DFT results

According to PBE+U, MnIr$_{3}$O$_{4}$F$_{6}$ (Fm$\bar{3}$m, #225) has a net spin moment of 0.36 μB per atom. At the PBE level, Li$_{2}$CoNiO$_{4}$ (I$\bar{4}$m2, #119) (remark: doubtful) shows a max. atomic spin moment m$_{s}$ of 0.604 μ_B. At the SevenNet-l3i5 (machine-learned potential) level, EuCuP (P63/mmc) shows a volume per atom of 19.6 Å^3/atom. According to PBEsol, rutile-type CrO$_{2}$ (-2.4% biaxial strain in (110), no Poisson relaxation) has a mean NN distance of 1.851 Å, a minimum distance from Cr to its nearest neighbors of 1.834 Å and a distance from Cr to its farthest first-shell neighbor of 1.877 Å. According to PBE, Ru4GeSi3 (R3) (-0.75% uniaxial strain along [0001]) has a calculated direct gap E$_{g}$,dir of 0.289 eV. At the LDA level, Ge3N4 (I-43d) shows an energy relative to the P63/m phase of 39.79 meV per atom. At the LDA level, Hf$_{3}$ZrO$_{8}$ (P$\bar{4}$m2, #115) ((110) in-plane biaxial strain of -0.8%) shows a unit-cell edge length a of 3.528 Å, a c of 10.09 Å, a ρ of 9.982 g cm⁻³, a mean NN distance of 2.058 Å, a minimum distance from Hf to its nearest neighbors of 2.055 Å and a distance from Hf to its farthest first-shell neighbor of 2.289 Å. According to GLLB-SC, W2SSeTe2 (P3m1, No. 156) (P = 2 GPa) has a conduction-band effective mass of 0.48 m_0. According to PBEsol, CsTlCl$_{3}$ (Fm$\bar{3}$m, #225) (+1% strain applied along the [110] axis) (remark: doubtful) has a conduction-band effective mass of 0.25 m_0. According to SevenNet-0 (machine-learned potential), Ga$_{2}$AlPAs$_{2}$ (Pm, #6) has a Hill-averaged shear modulus G$_{H}$ of 30.79 GPa and an aggregate Young's modulus Y (VRH) of 80.28 GPa. At the vdW-DF2 level, Sn$_{2}$Ge$_{3}$Si$_{3}$ (Cm, #8) (-0.5% strain applied along the [100] axis) shows a volume per atom of 28.0 Å^3/atom. According to LDA, a nanosheet of ScSbSeTe$_{2}$ (in-plane ε$_{xx}$ = ε$_{yy}$ = +1%) has a frequency of the lowest Γ-point optical mode (negative values denote imaginary frequencies) of 54.40 cm⁻¹. According to rev-vdW-DF2, RuNiSi4 (R-3m) (at 2.5 GPa) has a DOS within ~0.2 eV of E$_{F}$ of 0.340 states/eV per atom. In the lab, Al0.5In0.5N (alloy, wurtzite, P63mc) shows an optical gap of 2.56 eV (film, sputtered on sapphire, degenerate n-type 10^20-10^21 cm-3, Burstein-Moss shifted). According to PBEsol, InAlN$_{2}$ (P3m1, #156) has a calculated direct gap E$_{g}$,dir of 0.633 eV. At the rSCAN level, Pd$_{4}$Se (P$\bar{4}$2$_{1}$c, #114) (+1.5% strain along the [001] axis, no transverse cell relaxation) shows a DOS within ~0.2 eV of E$_{F}$ of 0.471 states/eV per atom. According to r2SCAN, LuAuSSe (I4$_{1}$md, #109) has a ΔE$_{f}$ of -1.20 eV/atom. According to LDA, PbCd2S2Se (P3m1) (remark: without LO-TO splitting) has a top zone-centre optical mode of 276 cm⁻¹. At the PBE+D3(BJ) level, Zn$_{2}$STe (P3m1, #156) (-2.25% biaxial strain in (11$\bar{2}$0), no Poisson relaxation) shows a conduction-band effective mass of 0.16 m_0. According to PBE, La$_{2}$V$_{2}$O$_{9}$ (C2/m, #12) (under 2.5 GPa) has a volume per atom of 13.4 Å^3/atom. At the PBE level, CdSc$_{2}$S$_{4}$ (I$\bar{4}$, #82) shows a hole effective mass (harmonic mean over directions) of 2.471 m_0. According to WC, Ru$_{3}$IrO$_{8}$ (Cmmm, #65) (+2% biaxial strain in (010), no Poisson relaxation) has a DOS within ~0.4 eV of E$_{F}$ of 0.580 states/eV per atom. According to PBE+D3(BJ), WMoS$_{4}$ (Pmma, #51) (under 4 GPa) has a hole effective mass (harmonic mean over directions) of 0.574 m_0. At the r2SCAN+rVV10 level, GaBNP (P3m1) (at 1 GPa) shows a DOS within ~0.2 eV of E$_{F}$ of 0.136 states/eV per atom. According to WC, Pb$_{2}$ZnS$_{2}$Se (P$\bar{3}$m1, #164) (remark: doubtful) has a DOS within ~0.2 eV of E$_{F}$ of 0.029 states/eV per atom. According to PBEsol, Cd$_{3}$Hg$_{3}$S$_{5}$Se (P3m1, #156) has a K$_{0}$ of 59 GPa. As measured, unstrained TiFeH2 (P2/m) has a volume of 7.78 Å³/atom (diffraction). According to PBE, γ-TiFeH$_{2}$ (Cmmm, #65) ((001) in-plane biaxial strain of -1.6%) has a volume per atom of 7.3 Å^3/atom. At the PBEsol level, In$_{3}$AlB$_{2}$N$_{6}$ (Cm, #8) shows a volume per atom of 11.0 Å^3/atom. According to PBEsol, TiSiO4 (Pmn21) (on the lattice of SnSiO4) has a hole effective mass (harmonic mean over directions) of 1.609 m_0. According to PBE, NiCuAl$_{2}$ (P4/mmm, #123) ((001) in-plane biaxial strain of -2%) has a volume per atom of 12.5 Å^3/atom. At the r2SCAN level, Ca$_{7}$La (P$\bar{6}$m2, #187) ((0001) in-plane biaxial strain of -2%) shows a DOS within ~0.2 eV of E$_{F}$ of 1.386 states/eV per atom, an E(ε) − E(0) of 5.412 meV per atom and a mean in-plane normal stress in the tension-positive convention of -1.006 GPa. Experiment gives CdSnAs2 (chalcopyrite, I-42d) a density of 5.71 g/cm³ (298 K). At the PBEsol level, CdSnAs$_{2}$ (R3m, #160) shows a ρ of 5.604 g cm⁻³, a mean NN distance of 2.605 Å, a unit-cell edge length a of 4.327 Å, a c of 20.89 Å and an average As-site bond length (4 nearest neighbors) of 2.645 Å. According to PET-OMat-S (machine-learned potential), cubic Laves phase CaPd$_{2}$ (remark: without LO-TO splitting) has a top zone-centre optical mode of 238 cm⁻¹.